DFT results

[PW91] GeSi3 (space group #6), -4.5% (001) biaxial strain, out-of-plane dimension fixed: calculated VBM–CBM gap = 0.00 eV
[DFT (LDA)] delafossite CuAlO2 (space group R-3m): calculated VBM–CBM gap = 1.98 eV
[DFT (LDA)] Ru2Co3Al5 (space group #187): calculated VBM–CBM gap = 0.00 eV
[DFT-PBEsol] Ba4PbO5 (space group #139): calculated VBM–CBM gap = 1.18 eV
[PBE0] Sc2CH2 (space group #119): calculated VBM–CBM gap = 2.27 eV
[HSE06@PBE] zinc selenide (ZnSe) (space group #186), cell parameters taken from ZnS: calculated VBM–CBM gap = 3.20 eV [experimental value: unstrained ZnSe (cubic, F-43m): band gap = 2.67 eV (300 K)]
[DFT-PBEsol] cementite-type Pd3P, +1.6% strain applied along the [010] axis: calculated VBM–CBM gap = 0.00 eV [experimental value: unstrained Pd3P (Fe3C type, oP16, Pnma): band gap = 0 eV (a metal, no gap)]
[DFT-HSE06] half-Heusler YNiBi, (001) biaxial strain, ε = +1.5%: calculated VBM–CBM gap = 0.22 eV
[DFT-PBE] alpha-PbO2-type tin dioxide (remark: doubtful): calculated VBM–CBM gap = 0.94 eV [experimental value: SnO2 (Pbcn): band gap = 3.74 eV (film, optical transmission)]
[GW (G0W0@PBE)] Ca2FeH6 (space group Fm-3m), on the lattice of Ca2OsH6: calculated VBM–CBM gap = 2.56 eV
[AM05] HgV2P4O14 (space group #2): calculated VBM–CBM gap = 0.00 eV
[DFT-PBE] Rb2PdC2 (space group #164), (0001) biaxial strain, ε = +0.75%: calculated VBM–CBM gap = 1.52 eV [experimental value: Rb2PdC2 (P-3m1): optical gap = 2.77 eV (at the absorption edge's inflection point, at an unstated temperature, by diffuse reflectance, on a powder)]
[HSE06@PBE] Ge8SSe7 (space group #6), +1.2% strain applied along the [010] axis: calculated VBM–CBM gap = 1.20 eV
[HSE06@PBE] rock-salt cesium chloride: calculated VBM–CBM gap = 6.27 eV [experimental value: CsCl (Pm-3m): band gap = 8.0 eV]
[r2SCANh] ScGe2SbSe5 (space group P3m1): calculated VBM–CBM gap = 1.16 eV
[DFT-PBEsol] Ru2CoNi2Si10 (space group #160), at 8 GPa: calculated VBM–CBM gap = 0.00 eV
[GLLB-SC] CaPbS2 (space group #123), cell parameters taken from CaPbSe2: calculated VBM–CBM gap = 2.01 eV
[DFT-PBE] HfTi2Si3 (space group #65), at 12 GPa: calculated VBM–CBM gap = 0.00 eV
[DFT-r2SCAN] La6AgIn (space group P-6m2), on the lattice of Eu6AgIn: calculated VBM–CBM gap = 0.00 eV
[PBE+D3(BJ)] TiSnS4 (space group #164), (0001) biaxial strain, ε = +2.4%: calculated VBM–CBM gap = 0.23 eV
[DFT-r2SCAN] LiYCu4 (space group #216), -0.75% strain applied along the [110] axis: calculated VBM–CBM gap = 0.00 eV
[HSE06@PBE] InAlO3 (space group #155): calculated VBM–CBM gap = 4.17 eV
[AM05] B2 MnZn (space group #221): calculated VBM–CBM gap = 0.00 eV
[DFT-HSE06] CaCdCo4O8 (space group #216): calculated VBM–CBM gap = 3.67 eV
[DFT-PBEsol] molybdenum monocarbide (MoC) (space group #63), cell parameters taken from MoB: calculated VBM–CBM gap = 0.00 eV [experimental value: unstrained MoC (phase not stated): band gap = 0 eV (a metal, no gap)]
[TPSS] SnSi3C2Ge2 (space group Pmm2): calculated VBM–CBM gap = 0.00 eV
[PW91] germanium nitride (Ge3N4) (space group #220): calculated VBM–CBM gap = 1.88 eV
[DFT-HSE06] HFeO2 (space group #2), at 6 GPa: calculated VBM–CBM gap = 3.28 eV
[DFT-PBE] WHfO4 (space group Cmmm), -1.2% biaxial strain in the (001) plane: calculated VBM–CBM gap = 0.00 eV
[GW (G0W0@PBE)] GeSi2 (space group #164), (0001) biaxial strain, ε = -2.4%: calculated VBM–CBM gap = 0.58 eV
[rSCAN] CoNi2Sn6 (space group Immm): calculated VBM–CBM gap = 0.00 eV
[RPBE] SnGeSi4O12 (space group #5): calculated VBM–CBM gap = 3.85 eV